Computed values

Q: What does SevenNet-0+D3(BJ) (machine-learned potential) give for CaHfSiO5 [C2/c] (remark: without LO-TO splitting)?
A: The highest zone-center phonon is 949 cm⁻¹.

Task: estimate the r2SCAN result for In2Si2S3O3 [P1] (-1% uniaxial strain along [001]) (remark: without LO-TO splitting).
Answer: highest zone-center phonon 879 cm⁻¹

Task: estimate the PET-OMAD-S (machine-learned potential) result for AgMgCuS2 [No. 49] (at 1.5 GPa) (remark: without LO-TO splitting).
Answer: highest zone-center phonon 389 cm⁻¹

Q: What does PBEsol give for In5As3SO2 [No. 25] (+0.8% uniaxial strain along [100]) (remark: without LO-TO splitting)?
A: The highest zone-center phonon is 498 cm⁻¹.

Task: estimate the r2SCAN result for GaRhF6 [No. 148] (remark: without LO-TO splitting).
Answer: highest zone-center phonon 637 cm⁻¹

Task: estimate the r²SCAN+D3(BJ) result for YLuPAsO8 [No. 119] (remark: without LO-TO splitting).
Answer: highest zone-center phonon 1056 cm⁻¹

Q: What does PET-OMat-S (machine-learned potential) give for HfTi3C4 [No. 65] (remark: without LO-TO splitting)?
A: The highest zone-center phonon is 725 cm⁻¹.

Task: estimate the SevenNet-0 (machine-learned potential) result for Ca4AuCu [No. 97] (-2% biaxial strain in the (001) plane) (remark: without LO-TO splitting).
Answer: highest zone-center phonon 169 cm⁻¹

Task: estimate the PET-OMat-S (machine-learned potential) result for Ba2NiGe [R3m] (remark: without LO-TO splitting).
Answer: highest zone-center phonon 164 cm⁻¹

Q: What does PET-OMAD-S (machine-learned potential) give for Rb2AuCl [No. 63] (+2.4% uniaxial strain along [010]) (remark: without LO-TO splitting)?
A: The highest zone-center phonon is 130 cm⁻¹.

Q: What does PBEsol give for L21 TiCo2Al (+1% uniaxial strain along [110]) (remark: without LO-TO splitting)?
A: The highest zone-center phonon is 354 cm⁻¹.

Task: estimate the HSE03 result for hexagonal zirconium monoxide (+5.4% shear strain between [0001] and [1-100]) (remark: without LO-TO splitting).
Answer: highest zone-center phonon 548 cm⁻¹

Task: estimate the PBEsol result for Mn2YBiO6 [No. 146] (remark: without LO-TO splitting).
Answer: highest zone-center phonon 519 cm⁻¹

Q: What does PBEsol give for RbNa2BN2 [No. 139] (remark: without LO-TO splitting)?
A: The highest zone-center phonon is 1649 cm⁻¹.

Task: estimate the LDA result for HfRuRhAl [No. 216] (remark: without LO-TO splitting).
Answer: highest zone-center phonon 285 cm⁻¹

Q: What does PET-OMAD-S (machine-learned potential) give for SiGe [P3m1] (at 6 GPa) (remark: without LO-TO splitting)?
A: The highest zone-center phonon is 431 cm⁻¹.
Measurements on Si0.5Ge0.5 (diamond-type random alloy, Fd-3m) find a highest zone-centre phonon of 490 cm⁻¹ (film, 300 K, Raman scattering).

Q: What does MACE-MPA-0+D3(BJ) (machine-learned potential) give for CsScS2 [P63/mmc] (-1.5% uniaxial strain along [1-100]) (remark: without LO-TO splitting)?
A: The highest zone-center phonon is 381 cm⁻¹.

Q: What does PBEsol give for NaHgInBr6 [P312] (remark: without LO-TO splitting)?
A: The highest zone-center phonon is 177 cm⁻¹.

Task: estimate the PBEsol result for Cd3ZnSTe3 [No. 160] (-1.5% biaxial strain in the (11-20) plane) (remark: without LO-TO splitting).
Answer: highest zone-center phonon 274 cm⁻¹

Task: estimate the PBEsol result for Cu2Co [No. 164] (remark: without LO-TO splitting).
Answer: highest zone-center phonon 276 cm⁻¹

Task: estimate the PET-OMAD-S (machine-learned potential) result for CdZn3Se3Te [No. 25] (remark: without LO-TO splitting).
Answer: highest zone-center phonon 218 cm⁻¹

Task: estimate the r2SCAN result for K2CdSiSe4 [No. 121] (remark: without LO-TO splitting).
Answer: highest zone-center phonon 427 cm⁻¹

Task: estimate the PBEsol+D3 result for strontium orthosilicate [No. 139] (remark: without LO-TO splitting).
Answer: highest zone-center phonon 646 cm⁻¹

Task: estimate the PET-OMAD-S (machine-learned potential) result for Ta3WCN3 [No. 6] (remark: without LO-TO splitting).
Answer: highest zone-center phonon 691 cm⁻¹

Q: What does r2SCAN give for Ga5AlN6 [Cmmm] (+1% biaxial strain in the (001) plane) (remark: without LO-TO splitting)?
A: The highest zone-center phonon is 640 cm⁻¹.

Task: estimate the r2SCAN result for CuAl2AsTe2 [No. 119] (remark: without LO-TO splitting).
Answer: highest zone-center phonon 369 cm⁻¹

Task: estimate the r2SCAN result for KInO2 [P63/mmc] (remark: without LO-TO splitting).
Answer: highest zone-center phonon 515 cm⁻¹

Q: What does PBEsol give for L12 CrNi3 (-1% uniaxial strain along [001]) (remark: without LO-TO splitting)?
A: The highest zone-center phonon is 292 cm⁻¹.

Q: What does PET-OMAD-S (machine-learned potential) give for Sn2Ge3 [No. 160] (remark: without LO-TO splitting)?
A: The highest zone-center phonon is 258 cm⁻¹.

Q: What does PET-OMat-S (machine-learned potential) give for Ta4CoSi [No. 97] (-1.6% uniaxial strain along [110]) (remark: without LO-TO splitting)?
A: The highest zone-center phonon is 420 cm⁻¹.

Task: estimate the HSE06 result for MoPd4 [No. 87] (+3% biaxial strain in the (001) plane) (remark: without LO-TO splitting).
Answer: highest zone-center phonon 212 cm⁻¹

Task: estimate the PBEsol result for Sr2MgBi2 [No. 36] (remark: without LO-TO splitting).
Answer: highest zone-center phonon 233 cm⁻¹